Simulation summary

| formula | symmetry | system | measured | method | remark | result |
|---|---|---|---|---|---|---|
| V4P2O | P-6m2 | - | - | PET-OMat-S (machine-learned potential) | - | isotropic shear modulus μ (Hill approximation) 19.41 GPa; aggregate Young's modulus Y (VRH) 54.73 GPa; C11 109.9 GPa; C12 104.0 GPa; C13 84.60 GPa; C33 147.1 GPa |
| zinc-blende Sn₀.₅Ge₀.₅ | - | - | - | DFT-r2SCAN | - | isotropic shear modulus μ (Hill approximation) 36.19 GPa; aggregate Young's modulus Y (VRH) 89.20 GPa; total energy with respect to the P-3m1 structure -115.9 meV per atom; ν (Hill average) 0.233; Vickers hardness (empirical model) 5.464 GPa; longitudinal wave speed cL in a polycrystal 4.338 km s⁻¹ |
| Zr-Ir compound ZrIr | #221 | - | - | BLYP | doubtful: the cell is unstable against strain in DFT | isotropic shear modulus μ (Hill approximation) 12.72 GPa; aggregate Young's modulus Y (VRH) 37.28 GPa; C11 179.4 GPa; C12 178.9 GPa; C44 41.23 GPa; ν (Hill average) 0.465 |
| RbH₈GaN₄ | #85 | - | - | SevenNet-l3i5+D3(BJ) (machine-learned potential) | - | isotropic shear modulus μ (Hill approximation) 9.25 GPa; aggregate Young's modulus Y (VRH) 22.85 GPa; C11 26.54 GPa; C12 4.86 GPa; C13 10.36 GPa; C33 25.79 GPa |
| ruthenium molybdenum nitride RuMoN₂ | #156 | - | - | PET-OMat-S (machine-learned potential) | - | isotropic shear modulus μ (Hill approximation) 21.41 GPa; aggregate Young's modulus Y (VRH) 62.41 GPa; C11 249.1 GPa; C12 230.4 GPa; C13 219.3 GPa; C33 432.6 GPa |
| cesium barium vanadium oxide Cs₂BaV₄O₁₂ | #123 | - | - | SevenNet-0 (machine-learned potential) | - | isotropic shear modulus μ (Hill approximation) 13.37 GPa; aggregate Young's modulus Y (VRH) 35.88 GPa; C11 64.57 GPa; C12 29.12 GPa; C13 25.36 GPa; C33 53.17 GPa |
| Pd-Au-Ag compound Pd₂AuAg | #25 | - | - | EAM (force field) | - | isotropic shear modulus μ (Hill approximation) 39.51 GPa; aggregate Young's modulus Y (VRH) 109.7 GPa; ν (Hill average) 0.388; longitudinal wave speed cL in a polycrystal 3.983 km s⁻¹; transverse elastic wave velocity in the polycrystal 1.704 km s⁻¹; Debye characteristic temperature from elastic data 228.5 K |
| niobium ruthenium aluminum carbide Nb₄RuAlC₂ | #164 | - | - | PET-OMAD-S (machine-learned potential) | - | isotropic shear modulus μ (Hill approximation) 93.89 GPa; aggregate Young's modulus Y (VRH) 243.1 GPa; C11 344.4 GPa; C12 109.2 GPa; C13 128.0 GPa; C33 354.8 GPa |
| hexagonal cadmium sulfide | - | - | shear modulus = 15 GPa, Young's modulus = 45 GPa, C11 = 83.1 GPa (greenockite, single crystal, 298 K, constant electric field), C12 = 54.6 GPa (hexagonal, single crystal, 298 K), C13 = 51 GPa, C33 = 93.8 GPa (hexagonal, class 6mm) | SevenNet-0 (machine-learned potential) | - | isotropic shear modulus μ (Hill approximation) 13.51 GPa; aggregate Young's modulus Y (VRH) 37.29 GPa; C11 70.04 GPa; C12 45.31 GPa; C13 38.11 GPa; C33 83.53 GPa |
| Hf₂CSi | #26 | - | - | PET-OMAD-S (machine-learned potential) | - | isotropic shear modulus μ (Hill approximation) 102.7 GPa; aggregate Young's modulus Y (VRH) 261.2 GPa; ν (Hill average) 0.272; longitudinal wave speed cL in a polycrystal 5.251 km s⁻¹; transverse elastic wave velocity in the polycrystal 2.941 km s⁻¹; Debye characteristic temperature from elastic data 405.5 K |
| iridium oxide | #225 | same cell size and shape as HfO₂ | - | SevenNet-0 (machine-learned potential) | - | isotropic shear modulus μ (Hill approximation) 68.60 GPa; aggregate Young's modulus Y (VRH) 185.3 GPa; C11 355.8 GPa; C12 133.0 GPa; C44 49.05 GPa; ν (Hill average) 0.351 |
| chromium cobalt arsenide CrCoAs₂ | #26 | - | - | MACE-MPA-0 (machine-learned potential) | - | isotropic shear modulus μ (Hill approximation) 68.12 GPa; aggregate Young's modulus Y (VRH) 170.2 GPa; ν (Hill average) 0.249; longitudinal wave speed cL in a polycrystal 5.182 km s⁻¹; transverse elastic wave velocity in the polycrystal 2.995 km s⁻¹; Debye characteristic temperature from elastic data 408.2 K |